First-principles data

According to v2-sregTM, MoOCl3 (space group P2_1/c) has a maximum site-projected spin moment of 0.816 μ_B.
At the DFT-PBEsol level, orthorhombic perovskite NaCoF3(100) surface (11.2 Å film) (remark: not the ground state) shows a maximum site-projected spin moment of 2.606 μ_B.
According to r2SCAN+SOC, Gd2Ge2O7(110) surface (space group C2/m) (5.5 Å film) has a maximum site-projected spin moment of 6.729 μ_B and a magnitude of the largest atomic orbital magnetic moment of 0.005 μ_B.
Experimentally, MgCr2O4 (I41/amd) has an ordered moment of 1.63 μB (for Cr, neutron powder diffraction). At the r2SCAN+rVV10 level, MgCr2O4 (space group Cmcm) (remark: not the ground state) shows a maximum site-projected spin moment of 2.543 μ_B.
At the DFT-HSE06 level, neutral antisite vanadium on the Mg sublattice in Mg2VO3 (space group C2/m) (48-atom cell) shows a maximum site-projected spin moment of 2.291 μ_B.
According to DFT-HSE06, Zr2TiMnS6 (space group R3) (remark: doubtful) has a maximum site-projected spin moment of 4.280 μ_B.
According to DFT-PBEsol, NiV2O6 (space group Amm2) has a maximum site-projected spin moment of 1.493 μ_B.
Experimentally, CuC4N6 (Pnnm) has an ordered moment of 1.05 μB (powder, for Cu). According to DFT-HSE06, CuC4N6 (space group P4_2/mnm) has a maximum site-projected spin moment of 0.769 μ_B and a median optical transition energy E_med of 9.459 eV.
At the DFT-r2SCAN level, RhCoZnAl(110) surface (space group F-43m) (6.2 Å film) shows a maximum site-projected spin moment of 1.654 μ_B.
According to DFT-HSE06, a sheet of Li2IrCl6 (space group R-3) (2 layers) has a maximum site-projected spin moment of 0.673 μ_B.
According to DFT-HSE06, CuMoO4-III(001) surface (17.4 Å film) (remark: not the ground state; doubtful: two programs disagree under PBEsol) has a maximum site-projected spin moment of 0.778 μ_B.
At the mBEEF level, a neutral V_Cs center (10-fold site) in Cs3PdH5 (space group P4/mbm) (36-atom cell) shows a maximum site-projected spin moment of 0.080 μ_B.
According to DFT-HSE06, RuCo2Al3(110) surface (space group P4/mmm) (4.1 Å film) (remark: doubtful) has a maximum site-projected spin moment of 1.694 μ_B.
At the DFT-r2SCAN level, Li3Ce2C4O12F (space group P6_3/mmc) shows a maximum site-projected spin moment of 0.969 μ_B.
According to PBEsol+U, Cs2UBr6 (space group Fm-3m) has a maximum site-projected spin moment of 2.119 μ_B.
At the DFT-r2SCAN level, CaGd2O4 (space group Fd-3m) shows a maximum site-projected spin moment of 6.919 μ_B.
At the DFT-r2SCAN level, Fe2P2O7(010) surface (space group C2/m) (8.0 Å film) shows a maximum site-projected spin moment of 3.653 μ_B.
According to DFT-HSE06, CeGaO3 (space group Pnma) has a maximum site-projected spin moment of 0.940 μ_B.
At the SOGGA11 level, a Mn_Mo center in Ti4MoCu3 (space group P4/mmm) (1 in 4) (remark: doubtful) shows a maximum site-projected spin moment of 0.477 μ_B.
According to DFT-PBEsol, a F_O center (4-fold site) in ScHf2NbO8 (space group C2) (1 in 16) (remark: doubtful: the result may have an error that comes from the set-up or the analysis) has a maximum site-projected spin moment of 0.380 μ_B.
According to SOGGA, MnPdO4 (space group P-1) has a maximum site-projected spin moment of 2.473 μ_B.
According to DFT-r2SCAN, CsFeS2O8 (space group P-3) (remark: not the ground state) has a maximum site-projected spin moment of 4.124 μ_B.
According to DFT-HSE06, Li14MnCuO9 (space group P3) has a maximum site-projected spin moment of 3.935 μ_B.
According to DFT-PBEsol, RbCrCl3(100) surface (space group C2/c) (12.0 Å film) (remark: not the ground state) has a maximum site-projected spin moment of 3.463 μ_B.
According to r2SCAN+rVV10, Cs2CrF6 (space group Fm-3m) has a maximum site-projected spin moment of 1.782 μ_B.
At the DFT-HSE06 level, the (110) surface of Fr2Ni3S4 (space group Fmmm) (5.1 Å film) shows a maximum site-projected spin moment of 0.833 μ_B.
According to DFT-PBEsol, a Pt_Zn center in Zn2SiO4 phase II (1 in 8) (remark: doubtful: two programs disagree under PBEsol) has a maximum site-projected spin moment of 1.292 μ_B.
At the MS0 level, double perovskite MgNd2TiO6 shows a maximum site-projected spin moment of 2.532 μ_B.
At the rVV10 level, Mo8Cr4S8AsSe15 (space group P3m1) (remark: doubtful) shows a maximum site-projected spin moment of 1.566 μ_B.
According to HSE12, a Sb_Te center (next to 4 Hg) in CdHg4Te5 (space group I-4) (1 in 15) has a maximum site-projected spin moment of 0.234 μ_B.
According to r2SCAN+rVV10, a neutral V_Pb center (site 1 of 3) in Pb4SSe3 (space group Pmm2) (32-atom cell) has a maximum site-projected spin moment of 0.003 μ_B.
At the r2SCAN+rVV10 level, AgCuFe2O4 (space group P-6m2) shows a maximum site-projected spin moment of 4.053 μ_B.